Calculated properties

According to r2SCAN, Mn3FeS4 (space group I-42m) has a largest atomic magnetic moment of 4.10 Bohr magnetons, a magnetization of 0.07 T and an E(lowest non-FM order) − E(FM) of -217 meV per magnetic atom.
At the r2SCAN level, GdGeKTe₄ (space group P2₁, #4) shows a formation energy of -0.94 eV per atom.
According to r2SCAN, Ca₂Cl₃CuKO₂ (space group P4/nmm, #129) has a V/N of 20.2 Å³ per atom.
At the r²SCAN+U+rVV10 level, molybdenum(II) chloride (space group C2/m, #12) shows a V/N of 24.1 Å³ per atom. In experiments on MoCl2 (Cmce), the volume is 24.79 Å³/atom (diffraction).
At the r²SCAN+rVV10 level, Cs2Pa(O2)F5 (space group P1) shows a V/N of 18.5 Å³ per atom.
At the r²SCAN+rVV10 level, I₄PdPt (space group C2/c, #15) shows a formation energy of -0.19 eV per atom.
At the r²SCAN+rVV10 level, ClInO₃Te (space group P2₁/c, #14) shows a formation energy of -1.47 eV per atom.
At the r²SCAN+U level, CsPbMoF6 (space group F-43m) shows a net magnetization of 0.33 μ_B/atom.
At the derived from the RPA on formation and cohesion (on PBEsol's orbitals) level, beta-strontium disilicide shows a RPA formation energy of the compound per Sr atom of -1.09 eV.
At the r2SCAN level, lanthanum dialuminide (space group P6/mmm, #191) shows a net magnetization of 0.00 μ_B/atom.
At the PBE level, CuGd₅Sb₃ (space group P6₃/mcm, #193) shows a theoretical density of 8.46 g/cm^3, an energy above the convex hull of competing phases of 16 meV per atom, an E_coh per atom of 4.20 eV per atom and a density of states at the Fermi energy of 1.13 per eV per atom.
At the r²SCAN+rVV10 level, CoI₄K₂ (space group P2₁/m, #11) shows a theoretical density of 3.88 g/cm^3, an energy above the convex hull of competing phases of -11 meV per atom and an E_coh per atom of 2.89 eV per atom.